{"formula": "monoclinic Si5C3", "sg": "Pm", "case": "at 12 GPa", "xc": "DFT-PBEsol", "volume per atom [Å3/atom]": 10.7}
{"formula": "tetragonal LiCa2BiTi4O12", "sg": "I4/mmm", "case": "at 4 GPa", "xc": "PET-OMat-S+D3(BJ) (machine-learned potential)", "volume per atom [Å3/atom]": 11.3}
{"formula": "orthorhombic YTaB4", "sg": "Pmmm", "xc": "PET-OMAD-S (machine-learned potential)", "volume per atom [Å3/atom]": 10.2}
{"formula": "orthorhombic FeCoB2", "sg": "Pmc21", "xc": "DFT (LDA)", "volume per atom [Å3/atom]": 7.5}
{"formula": "orthorhombic In2AlGaP2As2", "sg": "Fmm2", "xc": "MACE-MPA-0 (machine-learned potential)", "volume per atom [Å3/atom]": 25.0}
{"formula": "hexagonal Gd2Cd6Si3", "sg": "P-62m", "xc": "PBE+U", "volume per atom [Å3/atom]": 22.2}
{"formula": "rhombohedral SrSbFeMnO6", "sg": "R3", "xc": "PET-OMat-S (machine-learned potential)", "volume per atom [Å3/atom]": 12.2}
{"formula": "hexagonal MoReSe4", "sg": "P-6m2", "xc": "PBE+D3(BJ)", "volume per atom [Å3/atom]": 19.4}
{"formula": "Cd6HgTe7", "sg": "R3m", "case": "+3% uniaxial strain along [0001]", "xc": "PET-OMat-S (machine-learned potential)", "volume per atom [Å3/atom]": 37.0}
{"formula": "tetragonal Sr2HfSnO6", "sg": "P4/mmm", "case": "at 6 GPa", "xc": "PET-OMAD-S (machine-learned potential)", "volume per atom [Å3/atom]": 13.1}
{"formula": "trigonal TiTa5C6", "sg": "P-3m1", "xc": "DFT-PBEsol", "volume per atom [Å3/atom]": 10.8}
{"formula": "monoclinic Ge3Si", "sg": "C2/m", "case": "+0.8% biaxial strain in the (100) plane", "xc": "DFT-PBEsol", "volume per atom [Å3/atom]": 22.5}
{"formula": "rhombohedral CsKPtCl3Br3", "sg": "R3m", "xc": "DFT-PBE", "volume per atom [Å3/atom]": 33.3}
{"formula": "tetragonal CoPtAl2", "sg": "P4/mmm", "xc": "CHGNet 0.3.0 (machine-learned potential)", "volume per atom [Å3/atom]": 13.2}
{"formula": "WC-type molybdenum monophosphide", "xc": "LAK", "volume per atom [Å3/atom]": 14.8, "experiment": "volume = 14.35 Å³/atom (diffraction)"}
{"formula": "cubic Au3CdNiSe4", "sg": "P-43m", "xc": "SevenNet-0 (machine-learned potential)", "volume per atom [Å3/atom]": 25.9}
{"formula": "trigonal CdZnO2", "sg": "P3m1", "case": "-1% biaxial strain in the (0001) plane", "xc": "PET-MAD-S 1.6 (machine-learned potential)", "volume per atom [Å3/atom]": 13.7}
{"formula": "Al4Zr3C6", "sg": "R-3m", "xc": "DFT-PBEsol", "volume per atom [Å3/atom]": 12.0, "experiment": "Al4Zr3C6 (R3m): volume = 11.97 Å³/atom (diffraction)"}
{"formula": "orthorhombic YbSi", "sg": "Cmcm", "xc": "MACE-MPA-0 (machine-learned potential)", "volume per atom [Å3/atom]": 22.7}
{"formula": "TiGe2O6", "sg": "C2", "case": "-3% biaxial strain in the (010) plane", "xc": "DFT-r2SCAN", "volume per atom [Å3/atom]": 14.5}
{"formula": "monoclinic BiSbSeTe2", "sg": "Cm", "xc": "PBE+D3(BJ)", "volume per atom [Å3/atom]": 30.8}
{"formula": "t-zirconium(IV) oxide", "xc": "BLYP", "volume per atom [Å3/atom]": 12.1, "experiment": "volume = 11.16 Å³/atom (diffraction)"}
{"formula": "B1 zirconium(III) nitride", "xc": "SCAN", "volume per atom [Å3/atom]": 12.0, "experiment": "volume = 11.99 Å³/atom (diffraction)"}
{"formula": "orthorhombic W2Nb3", "sg": "Fmmm", "case": "+1% biaxial strain in the (001) plane", "xc": "DFT-PBEsol", "volume per atom [Å3/atom]": 16.8}
{"formula": "La2Si2O7", "sg": "P21/m", "xc": "r2SCAN+D3(BJ)-ATM", "volume per atom [Å3/atom]": 14.7, "experiment": "La2Si2O7 (P-1): volume = 13.17 Å³/atom (diffraction)"}
{"formula": "orthorhombic Ca3Mn2O7", "sg": "Cmcm", "case": "-1.2% uniaxial strain along [001]", "xc": "DFT-PBE", "volume per atom [Å3/atom]": 11.3, "experiment": "unstrained Ca3Mn2O7 (Cmcm): volume = 11.21 Å³/atom (diffraction)"}
{"formula": "monoclinic SnSiO4", "sg": "P21", "xc": "DFT-PBE", "volume per atom [Å3/atom]": 16.6}
{"formula": "Ta2O5", "sg": "Pmm2", "xc": "SevenNet-l3i5 (machine-learned potential)", "remark": "doubtful", "volume per atom [Å3/atom]": 12.8, "experiment": "Ta2O5 (Pmmm): volume = 12.73 Å³/atom (diffraction)"}
{"formula": "Ni7AuIn4", "sg": "P2/m", "xc": "DFT-r2SCAN", "volume per atom [Å3/atom]": 14.0}
{"formula": "orthorhombic Ga4AlP5", "sg": "Imm2", "xc": "GFN1-xTB (tight binding)", "volume per atom [Å3/atom]": 22.3}
{"formula": "Ga3N2P", "sg": "P3m1", "case": "-1% biaxial strain in the (0001) plane", "xc": "DFT-PBEsol", "volume per atom [Å3/atom]": 13.7}
{"formula": "HfWV2O8", "sg": "Cmm2", "xc": "PET-OMat-S (machine-learned potential)", "volume per atom [Å3/atom]": 11.7}